Computed values

trigonal SrMg$_{2}$As$_{2}$ (P$\bar{3}$m1), +4.5% uniaxial strain along [0001]; PET-OMAD-S (machine-learned potential); average volume per atom: 25.3 Å^3/atom
Bi₂Sb₂SSeTe₄ (Cm); optPBE-vdW; average volume per atom: 32.8 Å^3/atom
tetragonal Li$_{2}$ClI (I$\bar{4}$2d), -3% biaxial strain in the (001) plane; vdW-DF3-opt1; average volume per atom: 24.8 Å^3/atom
tetragonal InGa$_{2}$Ge (P4/mmm); DFT-HSE06; average volume per atom: 20.7 Å^3/atom
BaO (P63/mmc); DFT (LDA); average volume per atom: 23.8 Å^3/atom
rhombohedral InAl$_{4}$N$_{2}$Sb$_{3}$ (R3m); SOGGA11; average volume per atom: 21.8 Å^3/atom
cubic SrF2 (Fm-3m), started as Pnma; DFT-r2SCAN; average volume per atom: 16.2 Å^3/atom [observed: volume 15.54 Å³/atom (diffraction)]
cubic CH$_{4}$ (I$\bar{4}$3m), at 2 GPa; rVV10 (remark: doubtful: two programs disagree under rVV10); average volume per atom: 7.2 Å^3/atom
rhombohedral MgHg$_{4}$Se$_{5}$ (R3m); DFT-r2SCAN; average volume per atom: 28.9 Å^3/atom
A15 Fe (Pm-3n); DFT-HSE06; average volume per atom: 12.7 Å^3/atom [observed: Fe (Im-3m): volume 11.64 Å³/atom (10 K, diffraction)]
triclinic MoWV$_{8}$ (P$\bar{1}$); DFT-HSE06; average volume per atom: 13.5 Å^3/atom
L12 Ni$_{3}$Co, +1.6% biaxial strain in the (001) plane; r2SCAN+rVV10 (remark: doubtful: the cells may be in different spin or electronic states, so their differences needn't come from the stated change); average volume per atom: 10.5 Å^3/atom